crystal & space group & theory & E$_{form}$ [eV/atom] & experiment \\
\hline
ScBaO$_{3}$ & Pm$\bar{3}$m & r²SCAN & -3.05 & - \\
Mg2NbN3 & C2/c & r²SCAN & -1.24 & - \\
Mg$_{2}$AsF & P2$_{1}$/m & r²SCAN & -1.79 & - \\
Cs3TlF6 & I4/mmm & r²SCAN & -2.58 & - \\
PbK$_{2}$Cl$_{4}$ & Pbam & r²SCAN & -1.89 & - \\
Co13Ni3 & Amm2 & r²SCAN & 0.01 & - \\
Sr3Al2P4 & C2/c & r²SCAN & -1.19 & - \\
MnFe2O4 & Imma & r²SCAN+U & -1.80 & MnFe2O4 (spinel, Fd-3m): formation enthalpy = -292.8 kcal/mol, or -1.814 eV/atom (298 K, galvanic cell EMF) \\
ZnSr & Pnma & r²SCAN & -0.21 & - \\
Pd$_{3}$YS$_{4}$ & Pm$\bar{3}$n & r²SCAN & -1.05 & - \\
Mg5SeS4 & C2/m & r²SCAN & -1.63 & - \\
Rh$_{4}$Fe$_{3}$Ge & P4/mmm & r²SCAN & -0.31 & - \\
Pd$_{3}$CaSi$_{2}$ & C2/m & r²SCAN & -0.79 & - \\
TiTaSi & I4/mmm & r²SCAN & -0.60 & - \\
full-Heusler AlFeCo$_{2}$ & - & r²SCAN & -0.39 & AlFeCo2 (alloy, Pm-3m): formation enthalpy = -90 kJ/mol (298 K, high-temperature direct synthesis calorimetry) \\
YCs$_{3}$F$_{6}$ & I4/mmm & r²SCAN & -3.49 & - \\
NaScSe2 & R-3m & r²SCAN & -1.84 & - \\
Ta$_{2}$HfB$_{4}$ & Immm & r²SCAN & -0.95 & - \\
Co$_{3}$YGeB & P6/mmm & r²SCAN & -0.42 & - \\
Ag$_{3}$F$_{5}$ & P2$_{1}$/m & r²SCAN & -1.27 & - \\
FeSn & P4/mmm & r²SCAN & 0.46 & - \\
LiAgO2 & P21/c & r²SCAN & -0.88 & - \\
Al$_{4}$FeTh & Cmcm & r²SCAN & -0.32 & - \\
InRu$_{3}$V$_{2}$ & P$\bar{3}$m1 & r²SCAN & -0.23 & - \\